DFT results

Zr5NiBi3 (space group P63/mcm, #193) was studied in PBEsol, at 300 K with vibrations, where its PBEsol volume at 300 K including vibrational effects equals 21.38 Å3/atom.
Within PBEsol, at 300 K with vibrations, wurtzite BeO is found to have a PBEsol volume at 300 K including vibrational effects of 6.98 Å3/atom. As measured, BeO (P63mc) has a volume of 6.90 Å³/atom (diffraction).
Within PBEsol, at 300 K with vibrations, MgPd5As (space group P4/mmm, #123) is found to have a PBEsol volume at 300 K including vibrational effects of 15.60 Å3/atom.